| Crystal | Symmetry | System | Theory | Remark | Result | observed |
|---|---|---|---|---|---|---|
| B2 KCl | Pm-3m | - | DFT-LDA | - | longitudinal speed of sound in a polycrystal 4.430 km/s; transverse speed of sound in a polycrystal 2.494 km/s; elastic Debye temperature 286.5 K | KCl (phase not stated): Debye temperature = 230 K (23 to 550 K, calorimetric, heat capacity Debye fit); KCl (rock salt, Fm-3m): longitudinal speed of sound = 3.933 km/s (295 K, Hill average from single-crystal elastic constants, ultrasonic pulse); KCl (sylvite, Fm-3m): transverse speed of sound = 2.18 km/s (isotropic polycrystalline average) |
| ordered Cd0.5Hg0.5S0.5Se0.5 | R3m | - | DFT (PBE) | - | lattice constant a 4.313 Å; lattice constant c 21.15 Å; density 6.201 g/cm³; mean distance to the nearest neighbour 2.619 Å; mean distance from Hg to its 4 nearest neighbours 2.660 Å | - |
| cubic BaTiO3 | Pm-3m | - | GW (G₀W₀@PBE) | - | calculated band gap 3.04 eV | band gap = 3.41 eV (thermal gap from high-temperature equilibrium conductivity (above 600 C), conductivity minimum vs PO2) |
| Au-Ag-In-Sn compound AuAgInSn | Pmm2 | superlattice with 1/1 periodicity | DFT (PBE) | doubtful: it includes the strain energy of another functional's geometry | energy of formation -0.08 eV per atom | - |
| NiPd | P-3m1 | 4 + 4 superlattice | DFT (PBE) | - | volume 13.3 Å³ per atom | - |
| ZrSnSe4 | P3m1 | - | DFT-LDA | doubtful: the gap is so narrow that the bands may be inverted | hole mass (harmonic mean over directions) 0.471 m_e | - |
| cobalt nickel platinum silicide (Co2NiPtSi4) | Pmm2 | superlattice with 1/1 periodicity | DFT (PBEsol) | - | density 8.414 g/cm³; mean distance to the nearest neighbour 2.328 Å; lattice constant a 3.179 Å; lattice constant b 6.244 Å; lattice constant c 4.811 Å; mean distance from Ni to its 6 nearest neighbours 2.360 Å | - |
| tin antimonide (SnSb) | P6/mmm | superlattice with 3/3 periodicity | r2SCAN meta-GGA | - | volume 28.1 Å³ per atom | SnSb (Fm-3m): volume = 28.79 Å³/atom (diffraction) |
| indium sulfide (InS) | - | 2D form, two monolayers in the same orientation, sulfur above sulfur | HSE06 hybrid DFT | - | electron affinity 4.24 eV | - |
| ordered Cs0.5K0.5SnP | P3m1 | superlattice with 2/2 periodicity | r2SCAN meta-GGA | - | calculated band gap 0.97 eV | - |
| WGeSi | I4mm | - | DFT (PBE) | - | volume 14.6 Å³ per atom | - |
| half-Heusler TiPtGe | F-43m | - | DFT (PBE) | - | mean electron mass 0.56 electron masses | - |
| ordered Mo0.5W0.5SSe0.75Te0.25 | Pm | superlattice with 1/1 periodicity | DFT-LDA | doubtful: it includes the strain energy of another functional's geometry | energy of formation -0.79 eV per atom | - |
| Nb2AsP | Imm2 | - | r2SCAN meta-GGA | - | density of states within about 0.4 eV of the Fermi level 0.256 states/eV per atom | - |
| iron manganese cobalt boride (Fe2MnCoB4) | Pm | superlattice with 1/1 periodicity | RPBE | doubtful: it includes the strain energy of another functional's geometry | energy of formation -0.34 eV per atom | - |
| ZnPbHg2S2Te2 | P3m1 | superlattice with 3/3 periodicity | PET-MAD-S 1.6 (machine-learned potential) | - | volume 30.8 Å³ per atom | - |
| ordered CdS0.5Te0.25Se0.25 | P-4m2 | superlattice with 1/1 periodicity | PET-MAD-S 1.6 (machine-learned potential) | - | energy of formation -0.73 eV per atom | - |
| HfZr2MoC2N2 | Cm | 1 + 1 superlattice | r2SCAN meta-GGA | - | mean distance from N to its 6 nearest neighbours 2.323 Å; mean distance from C to its 6 nearest neighbours 2.309 Å | - |
| scandium gallium sulfide (ScGaS3) | - | 2D form, 2L, θ = 0°, S aligned over a deeper S atom | DFT-LDA | doubtful: the k-mesh, or the interpolation on it, may be too coarse | work function 3.95 eV | - |
| HfSiC2 | P63mc | - | DFT (PBEsol) | - | hole mass (harmonic mean over directions) 1.028 m_e | - |
| GeBi2Te4 | - | 2D form, 2L, θ = 0°, Te aligned over a deeper Te atom | DFT-LDA | - | electron affinity 4.52 eV | - |
| Cd3STeSe | Pmm2 | superlattice with 1/1 periodicity | Stillinger-Weber (force field) | - | shear modulus (Hill average) 28.49 GPa; Young's modulus (Hill average) 72.06 GPa; Poisson's ratio (Hill average) 0.265; longitudinal speed of sound in a polycrystal 3.999 km/s; transverse speed of sound in a polycrystal 2.262 km/s; elastic Debye temperature 244.8 K | - |
| α-Zr | P63/mmc | - | SCAN | - | density of states within about 0.4 eV of the Fermi level 0.957 states/eV per atom | - |
| SnSSe | - | 2D form, two monolayers stacked with a 180° twist, sulfur above sulfur | DFT (PBE) | - | calculated smallest direct gap 1.079 eV | - |